Computed values

* 4H-SiC (space group P6₃mc, No. 186), vacancy-Mg pair (v_C–Mg_Si), 4H polytype, charge -1, spin 1/2, on the hexagonal site of C and the quasi-cubic site of Si, about Cs symmetry, nucleus: Si with 4 C at 1.88 to 1.89 Å, 3.01 Å from the atom with the most spin: DFT-HSE06 (remark: the isotropic part lacks core polarization) principal ²⁹Si hyperfine value (smallest in size) -25.7 MHz, principal ²⁹Si hyperfine value (middle in size) -26.5 MHz, principal ²⁹Si hyperfine value (largest in size) -34.1 MHz
* substitutional N on the O site in amorphous In-Ga-O (In:Ga = 1:5), O site originally coordinated by three Ga atoms at 1.84, 1.84 and 1.92 Å: HSE06 (relaxed in HSE06) (remark: a learned potential made the glass; not checked against measurements, and a related check on crystals missed; one site in one model) reaction energy of filling the O vacancy (negative if favourable) (from ½N2, charge 0 when empty and -1 when filled, Fermi level at the conduction band minimum) -1.09 eV, reaction energy of filling the O vacancy (negative if favourable) (from ½N2, charge +2 when empty and -1 when filled, Fermi level at the conduction band minimum) -2.85 eV
* gas-phase dipolar dissociation e⁻ + RuO → Ru⁺ + O⁻ + e⁻: PBE0-D3(BJ)//ωB97X-D3(BJ) (remark: not checked against measurements; includes a large, rough spin-orbit shift; an atom's spin-orbit lowering may be too small) thermochemical threshold energy at 0 K 10.62 eV
* the gas-phase ion-pair formation e⁻ + MoCp2H → MoCpH⁺ + Cp⁻ + e⁻: PBE0-D3(BJ)//ωB97X-D3(BJ) (remark: not checked against measurements) thermochemical threshold energy at 0 K 9.43 eV
* alpha-Ga2O3 (space group R-3c), In on Ga's site, with the pure elements as reservoirs: r2SCAN with HSE06 band edges (remark: not checked against measurements) formation energy with Fermi level in mid gap 1.14 eV, most stable charge with Fermi level in mid gap 0.00 e
* reaction Pt(acac)2(g) + 1/3 Si3H8(g) → PtSi(s) + 2 CH3C(O)CHCCH2(g) + 1/3 H2(g) + 2 H2O(g), acac: acetylacetonate: ωB97M(2) with measured sublimation enthalpies and rev-vdW-DF2's formation energy of the solid (remark: the same calculation in ωB97M-V missed its lab check) reaction enthalpy at 298 K 0.41 eV
* a-InGaZnO₄ (cooling rate 270 K/ps), O atom (bonded to 1 In and 2 Ga; 3.05 Å from the defect) at interstitial H (charge +1; as a hydroxyl; nearest metals Ga at 2.3 Å, Zn at 2.5 Å, Zn at 2.7 Å, In at 2.8 Å and In at 3.5 Å): HSE06 on r2SCAN geometries (remark: such values missed their lab check; a learned potential made the glass; includes a lasting rearrangement of the glass) quadrupole coupling C_Q of ¹⁷O 5.75 MHz
* Ge (space group Fd-3m), in compression along [111], other stresses relaxed: RPBE true compressive stress (at 0.8% compressive strain) 0.91 GPa, true compressive stress (at 2% compressive strain) 2.39 GPa, true compressive stress (at 4% compressive strain) 4.93 GPa, true compressive stress (at 6% compressive strain) 7.45 GPa, true compressive stress (at 8% compressive strain) 9.85 GPa, true compressive stress (at 10% compressive strain) 12.3 GPa
* decomposition of CH₃CH₂C* into CH₃CHC* and H* over Ni/Si-terminated NiSi(010) (lattice constants ordered b < a < c): harmonic transition-state theory on r2SCAN+rVV10//rev-vdW-DF2 (remark: the same calculation in rev-vdW-DF2 missed its lab check on barriers) log10 of the forward rate constant in s⁻¹ (200 °C) 8.1, log10 of the forward rate constant in s⁻¹ (300 °C) 8.9, log10 of the forward rate constant in s⁻¹ (400 °C) 9.4, log10 of the backward rate constant in s⁻¹ (300 °C, per site at unit coverages) 5.3
* VF₃ (space group R3̄c, No. 167): r2SCAN+rVV10//rev-vdW-DF2 (remark: open d shells are described poorly without a U; only collinear orders in a small cell were searched) net magnetic moment per formula unit 2 μB, largest atomic moment 1.84 μB
* gas-phase dissociation Mo(CO)(CNMe) → Mo(CNMe) + CO, CNMe: methyl isocyanide: CCSD(T)//ωB97X-D3(BJ) (remark: not checked against measurements; some of this molecule's thresholds have a large triples correction; a ground state's spin is unsure) bond dissociation energy at 0 K 1.50 eV
* β-MoB: r2SCAN+SOC (remark: not checked against measurements) Fermi surface area summed over both spins 41.8 Å⁻², mean Fermi velocity 6.96 ×10⁵ m/s, density of states at the Fermi level 0.428 states/(eV atom)
* W(210) (space group Im3̄m, No. 229), vicinal to (110), no surface reconstruction: LDA on rescaled PBEsol geometries (remark: not checked against measurements) work function 4.59 eV [observed: work function = 4.38 eV ((210) face)]
* AlF₂I(ads) → AlF₂(ads) + I(ads) on Al-terminated Al₃Ti(110): rev-vdW-DF2 (remark: this method puts whole depositions too far uphill) reaction energy (each species adsorbed separately) 0.23 eV
* otherwise clean Si(001)-2×1 with rebonded SB steps, reaction H* + H* → H2(g) (recombinative desorption) at two neighbouring rebonded atoms at a step's foot (Ge-H and Ge-H), 4.73 nm² cell: HSE06-D3(BJ)//r2SCAN+rVV10 (remark: not checked against measurements; a structure isn't fully relaxed; the steps were kept buckled, though a level form with spins is lower in some methods) reaction energy (to the separated products) 1.44 eV, reaction energy (to the adsorbed products, before desorption) 1.33 eV, desorption energy of the gaseous product 0.11 eV
* one extra H2O molecule (intact or dissociated into two OH groups) in amorphous In-Ga-Zn-O (In:Ga:Zn = 1:2:1), at a site beside a void where it rests at charge 0 as two hydroxyls, with O bonded to Ga at 2.06 Å, In at 2.19 Å, In at 2.39 Å, and O bonded to Ga at 1.90 Å, Zn at 2.20 Å, Zn at 2.32 Å: HISS (remark: a learned potential made the glass; not checked against measurements, and a related check on crystals missed; one site in one model; includes a lasting rearrangement of the glass) energy as two hydroxyls less that as the whole molecule -0.85 eV